Calculated properties

When AlIn2Sb3 (Imm2) (-2% uniaxial strain along [100]) is calculated with PBEsol, the V/N is 25.3 Å³ per atom.
We ran r2SCAN on Ca2MgAg4Ga3 (P-4m2) and found that its V/N is 21.1 Å³ per atom.
As measured, unstrained Cr2B (I4/mcm) has a volume of 9.67 Å³/atom (diffraction). We ran PBEsol on CuAl2-type dichromium boride (+2% strain applied along the [001] axis) and found that its V/N is 9.2 Å³ per atom.
When Sc2PtGa (P4/mmm) is calculated with LDA, the V/N is 17.2 Å³ per atom.
Measurements on unstrained CrGa (R-3m) find a volume of 13.78 Å³/atom (diffraction). We ran MACE-MPA-0 (machine-learned potential) on CrGa (Pm-3m) (+1.6% strain applied along the [111] axis) and found that its V/N is 14.6 Å³ per atom.
We ran PBEsol on Zr8In4Cd3Ga (I4/mmm) (-1.5% strain applied along the [001] axis) and found that its V/N is 20.6 Å³ per atom.
We ran HSE06+D3 on C4H12Si (Pnma) (under an applied pressure of 4 GPa) and found that its V/N is 7.3 Å³ per atom.
We ran PBEsol on LaSnO2Br (I4mm) and found that its V/N is 19.8 Å³ per atom.
When BaMg2Au2 (I4/mmm) is calculated with PBEsol, the V/N is 24.4 Å³ per atom.
We ran PET-OMAD-S+D3(BJ) (machine-learned potential) on Mg2SnSe4 (Fd-3m) (+0.8% (001) biaxial strain) and found that its V/N is 23.7 Å³ per atom.
In the lab, CClN (Pmmn) at ambient pressure shows a volume of 21.63 Å³/atom (diffraction). When CClN (I4mm) (under an applied pressure of 3 GPa) is calculated with rVV10, the V/N is 18.3 Å³ per atom.
We ran PET-MAD-S 1.6 (machine-learned potential) on Sr2Pt4AgBi3 (P-4m2) (remark: doubtful: it relaxed to a cell whose proportions differ from the given one's by over 8%) and found that its V/N is 24.5 Å³ per atom.
When Al3GaS4F4 (P3m1) is calculated with LDA, the V/N is 17.9 Å³ per atom.
We ran r2SCAN on WMo3P6Sb2 (Cm) and found that its V/N is 16.4 Å³ per atom.
When Ti4Co3IrAs4 (P-43m) is calculated with r2SCAN, the V/N is 15.1 Å³ per atom.
When YSc2Au3 (P4/mmm) is calculated with LAK, the V/N is 21.4 Å³ per atom.